EAM (force field) predicts that PtCo3Al4 [Im-3m] has a volume per atom of 13.3 Å³ per atom.
PET-MAD-S 1.6 (machine-learned potential) gives Hf3Ti3Si4 [Amm2] a volume per atom of 16.6 Å³ per atom.
EAM (force field) predicts that CoPtCu2 [I-4m2, no. 119] has a volume per atom of 11.9 Å³ per atom.
r²SCAN gives SrCa2As2P [Amm2, no. 38] a volume per atom of 27.2 Å³ per atom.
r²SCAN predicts that L12 TaRh3 [Pm-3m, no. 221] has a volume per atom of 14.4 Å³ per atom. Experiment gives it a volume of 14.38 Å³/atom (diffraction).
SevenNet-0 (machine-learned potential) predicts that W2Cr [I4/mmm] has a volume per atom of 14.9 Å³ per atom.
GGA-PBEsol predicts that HfZrSn [P4/nmm, no. 129] has a volume per atom of 22.0 Å³ per atom.
r²SCAN gives MnAgZn [P4/nmm] a volume per atom of 13.7 Å³ per atom.
r²SCAN gives Ba2Sr2Au2O [I4/mmm, no. 139] a volume per atom of 31.8 Å³ per atom.
MACE-MPA-0 (machine-learned potential) predicts that Sr2HgAsSb [Cmc21, no. 36] has a volume per atom of 31.4 Å³ per atom.
PET-MAD-S 1.6 (machine-learned potential) gives V2Al2B [Amm2, no. 38] a volume per atom of 13.4 Å³ per atom.
r2SCAN+D3(BJ)-ATM predicts that HfZrTaNbSn2 [C2, no. 5] has a volume per atom of 20.8 Å³ per atom.